DFT results

Within r2SCAN, AlB₃N₄ in Amm2, #38 is found to have a mass density of 3.280 g/cm³, a mean nearest-neighbor separation of 1.581 Å, an a of 2.669 Å, a lattice parameter b of 6.501 Å, a c-axis length of 6.737 Å and a mean distance between the aluminum site and the 4 closest atoms of 1.792 Å. Ba3SnO5 in P-43m was studied in rigid-ion Morse (force field) (remark: doubtful: the cell is unstable against strain in DFT), where its Hill shear modulus equals 16.93 GPa, its isotropic Young's modulus in the Voigt–Reuss–Hill (VRH) scheme equals 45.75 GPa, its elastic modulus C11 equals 62.16 GPa, its elastic modulus C12 equals 45.67 GPa, its elastic modulus C44 equals 27.30 GPa and its VRH Poisson's ratio equals 0.351. Within PBEsol, Ni₅Fe₂Mn in Cmmm, #65 is found to have a net magnetic moment μ of 1.39 μ_B/atom. Within WC, PtIrNi2Al4 in Pmm2 is found to have a near-Fermi-level density of states (DOS, window half-width ≈ 0.2 eV) of 0.342 states/eV per atom. Within r2SCAN, BaPtGe in P213 is found to have a formation enthalpy of -1.03 eV atom⁻¹. Within MN12-L, C₂H₆Hg₂O₆S₂ in C2/c, #15 (6 GPa) is found to have a calculated band gap of 3.41 eV. Within r2SCAN, Pd₂PtCa in P4/mmm, #123 is found to have a compression modulus of 127 GPa. C₁₆H₂₂Br₆F₂As₂Sn in P-1, #2 was studied in LDA, where its formation enthalpy equals -0.28 eV atom⁻¹. Al₃CuAs₂S₂ in P-4m2, #115 was studied in mBJ (remark: doubtful), where its electron effective mass equals 0.37 mₑ. PtTiO₄ in Imm2, #44 was studied in SCAN+rVV10, where its atomic volume equals 10.6 Å^3/atom. Ti₂YS₄I in P4/mmm, #123 was studied in PET-OMAD-S (machine-learned potential), where its atomic volume equals 24.7 Å^3/atom. indium orthoniobate (InNbO₄) in P2/c, #13 (ε_biax = +2% in the (001) plane) was studied in PBEsol, where its atomic volume equals 12.3 Å^3/atom. In the lab, unstrained InNbO4 (P2/c) shows a volume of 11.96 Å³/atom (diffraction). Xe in P63/mmc (at 4.5 GPa) was studied in HSE06+D3, where its calculated band gap equals 7.73 eV. As measured, Xe (Fm-3m) at ambient pressure has a band gap of 9.29 eV. CoPtSr₂Si₂ in P-4m2, #115 (biaxially strained by +1.6% in the (001) plane, cell otherwise fixed) was studied in OFR2 (remark: doubtful), where its strain energy Es equals 4.568 meV atom⁻¹. In₄LiY₅ in P4/mmm, #123 (2 GPa) was studied in r2SCAN, where its near-Fermi-level density of states (DOS, window half-width ≈ 0.2 eV) equals 0.606 states/eV per atom. Within RPA@r²SCAN, GaPt in R-3m, #166 is found to have a formation enthalpy of -0.53 eV atom⁻¹. In experiments on GaPt (P213), the formation enthalpy is -114.6 kJ/mol (298 K, direct synthesis calorimetry). Within PBEsol+U, neptunium(IV) chloride (NpCl₄) in I4₁/amd, #141 is found to have a largest local spin magnetic moment μ_spin of 3.172 μ_B. Within HSE06, Zn₄Cd₄Se₇Te in P3m1, #156 (under +2.25% shear between [11-20] and [0001]) is found to have a mean nearest-neighbor separation of 2.545 Å, a d_min(Zn–first shell) of 2.467 Å and a distance from zinc to the furthest atom in its first coordination sphere of 2.547 Å. Within r²SCAN+rVV10, GaPtSc₂ in P4/mmm, #123 is found to have a near-Fermi-level density of states (DOS, window half-width ≈ 0.2 eV) of 0.400 states/eV per atom and a mean carrier speed at the Fermi energy of 5.629 10⁵ m/s. Within r2SCAN, β-Zr in Im-3m is found to have a near-Fermi-level density of states (DOS, window half-width ≈ 0.2 eV) of 1.790 states/eV per atom and a mean carrier speed at the Fermi energy of 4.163 10⁵ m/s. Within PBEsol+D3(BJ), Rb2LiI3Br6 in C2/m (remark: doubtful: it relaxed to a cell whose proportions differ from the given one's by over 8%) is found to have a formation enthalpy of -1.33 eV atom⁻¹. Rh₂CaBaO₈ in C2, #5 was studied in r2SCAN, where its atomic volume equals 15.3 Å^3/atom. Within LAK, InB₂N₂As in Fmm2, #42 (remark: doubtful: it includes the strain energy of another functional's geometry) is found to have a formation enthalpy of -0.26 eV atom⁻¹. Within r²SCAN+rVV10, Fe₅Ge in P4/mmm, #123 is found to have a formation enthalpy of 0.00 eV atom⁻¹.